First-principles data

crystal; space group; case; theory; remark; result; lab value
Ti3C2Si; P6_3/mmc; silicon-site indium, 1 in 8; SevenNet-l3i5 (machine-learned potential); -; substitution energy 1.0 eV; -
ordered In0.25Ga0.75As0.75Sb0.25(0 1 0) surface; Cm; 10.4 Å film; HSE06+D3(BJ)-ATM; -; electron affinity 4.0 eV; -
Zn5SSe2Te2; R3m; -; SevenNet-0+D3(BJ) (machine-learned potential); -; "shear modulus (Hill average) 18.32 GPa; Young's modulus (Hill average) 49.94 GPa; elastic constant C11 91.25 GPa; elastic constant C12 50.11 GPa; elastic constant C13 41.74 GPa; elastic constant C33 97.74 GPa"; -
ε-molybdic anhydride; -; -; HSE06@PBE; -; calculated smallest direct gap 4.285 eV; MoO3 (orthorhombic alpha-MoO3, Pnma): smallest direct gap 3.2 eV (nanostructure, diffuse reflectance spectroscopy)
PbI2; P63mc; sheet, 2 layers; RPBE+D3; -; electron affinity 3.3 eV; -
MnFeB2; Pmn21; -; MACE-MPA-0 (machine-learned potential); -; bulk modulus 208 GPa; -
LuScSiGeO7; P1; -; r2SCANh; -; calculated band gap 6.0 eV; -
1T-CrTe2; P-3m1; -; rev-vdW-DF2; -; volume 25 Å³ per atom; -
TiTaNb4N6; P3m1; -; PET-MAD-S 1.6 (machine-learned potential); -; bulk modulus 252 GPa; -
Ti3CN2; P-3m1; -; PBE; -; "elastic constant C33 503.1 GPa; elastic constant C44 201.2 GPa; Poisson's ratio (Hill average) 0.212; longitudinal speed of sound in a polycrystal 10.03 km/s; transverse speed of sound in a polycrystal 6.067 km/s; elastic Debye temperature 933.9 K"; -
alpha-germanium(II) telluride(11-20) surface; -; 22.9 Å film; PBEsol; -; surface energy 0.4 J/m²; -
Na4IrO4(0 0 1) surface; I4/m; 7.0 Å film; PBEsol; -; surface energy 0.5 J/m²; -
CaF2-type platinum dialuminide(1 1 1) surface; -; 6.8 Å film; PET-OMAD-S (machine-learned potential); -; surface energy 1.2 J/m²; -
ZB indium monophosphide(1 1 0) surface; -; 10.4 Å film; PBEsol; -; surface energy 0.7 J/m²; surface energy 0.86 J/m² ((110) face, fracture surface energy)
CaPd2Ge2(1 0 0) surface; I4/mmm; 6.5 Å film; LDA; -; calculated band gap 0.0 eV; bulk CaPd2Ge2 (I4/mmm): band gap 0 eV (a metal, no gap)
rock-salt scandium(III) nitride(0 0 1) surface; -; 8.9 Å film; PBEsol; -; density of states within about 0.2 eV of the Fermi level 0.017 states/eV per atom; -
Cd2HfSnO6; R3; -; AM05; -; hole mass (harmonic mean over directions) 2.409 m_e; -
MoSi5C6; Cm; -; r2SCAN; -; density of states within about 0.4 eV of the Fermi level 0.243 states/eV per atom; -
Al2CO; P-6m2; (11-20) surface, 5.2 Å film; PBEsol; -; electron affinity 3.2 eV; -
FeNiB2(0 1 0) surface; P2_1/m; 7.5 Å film; LDA; doubtful: it includes the strain energy of another functional's geometry; surface energy 3.6 J/m²; -
AgInSTe; R3m; -; PBE+D3; -; density of states within about 0.4 eV of the Fermi level 0.352 states/eV per atom; -
HfSn2; P6222; -; PBEsol; -; volume 22 Å³ per atom; -
cubic spinel CuRh2O4; -; -; PBEsol; -; volume 11 Å³ per atom; CuRh2O4 (I41/amd): volume 10.76 Å³/atom (295 K, diffraction)
Sn4P3; R-3m; As substituting for P (site 1 of 2), 1 in 12; SCAN; doubtful: it includes the strain energy of another functional's geometry; substitution energy 0.0 eV; -